First-principles data

Compound  Space group  System  Method  Remark  Result  experiment
B2 CuTi  Pm-3m, no. 221  -  MS2  -  average Fermi velocity 3.887 10⁵ m/s; largest single-site spin moment (m_max) 0.642 Bohr magnetons  -
As2Ni2Sr  P4/nmm, no. 129  -  PBEsol  -  crystal density 7.018 g/cm³; mean NN distance 2.556 Å; a 4.187 Å; cell length c 9.579 Å; d_avg (Ni site to first-shell neighbours) 2.406 Å  -
CoAl  Pmm2  -2.25% uniaxial strain along [001]  PBE  -  magnetic moment per atom 0.3 μ_B/atom  -
GaP  -  at the lattice parameters of AlP  PBEsol  -  mean NN distance 2.369 Å; average of the 4 shortest interatomic distances from the Ga site 2.369 Å  -
TiCo6Sn3Si3  P3m1  -  PET-OMat-S (machine-learned potential)  -  E_f -0.2 eV per atom  -
C4Ta2TiV  C2/m, no. 12  +2.4% [010] uniaxial strain  PBE  -  near-Fermi-level density of states (DOS, window half-width ≈ 0.2 eV) 0.434 states/eV per atom; energy difference ΔE with respect to the unstrained lattice 8.971 meV per atom; stress along the uniaxial loading direction (positive for tension) 11.34 GPa  -
stishovite (O2Si)  -  -  PET-OMat-S (machine-learned potential)  -  bulk modulus K 266 GPa  bulk modulus = 313 GPa (stishovite (rutile type), fitted with K' = 1.7)
CdI2-type Se2Sn  -  [1-100]–[0001] shear strain: +3.6%  r2SCAN+D3(BJ)  doubtful  directionally averaged hole effective mass (harmonic mean) 0.966 m_0  -
NbPS4  I-4, no. 82  ε_biax = +1% in the (001) plane  r²SCAN  -  lowest zone-center optical phonon frequency (negative if imaginary) 109.8 1/cm  -
Co3ZnSi5  P3m1  +3.6% biaxial strain in the (0001) plane, other dimensions held  PBE  -  average in-plane stress (σxx + σyy)/2 (tensile > 0) 10.82 GPa  -
ReS4Sn  P-6m2, no. 187  -1.5% [1-100] uniaxial strain  PBE+D3(BJ)  -  a 3.383 Å; cell length c 11.67 Å; crystal density 6.143 g/cm³; mean NN distance 2.485 Å; shortest Sn–neighbor distance in the first coordination shell 2.556 Å; largest Sn–ligand distance in the first coordination shell 2.566 Å  -
alpha-Cl3CsPb  -  -  vdW-DF-cx  -  electron effective mass 0.26 m_0  -
HgNa4P2  R-3m, no. 166  -  PBEsol  without LO-TO splitting  highest-frequency Γ mode without LO–TO splitting 338 1/cm  highest zone-centre phonon = 350 cm⁻¹ (powder, far-infrared absorption)
SiGe  P63mc  on the lattice of SiSn  PBE  -  C44 31.99 GPa; Poisson's ratio (Voigt–Reuss–Hill average) -0.118; polycrystalline P-wave velocity 4.683 km/s; speed of sound (shear waves, polycrystal) 3.482 km/s; θD from elastic constants 367.7 K  -
MoFeNi2P2  Amm2  +2% biaxial strain in the (001) plane  PBE  -  near-Fermi-level density of states (DOS, window half-width ≈ 0.4 eV) 0.625 states/eV per atom; spin polarisation in the vicinity of the Fermi level -31.55 %; largest single-site spin moment (m_max) 2.125 Bohr magnetons  -
SnSi4C5  R3m  +2.25% shear strain between [1-100] and [0001]  PBE  -  electron effective mass 0.39 m_0  -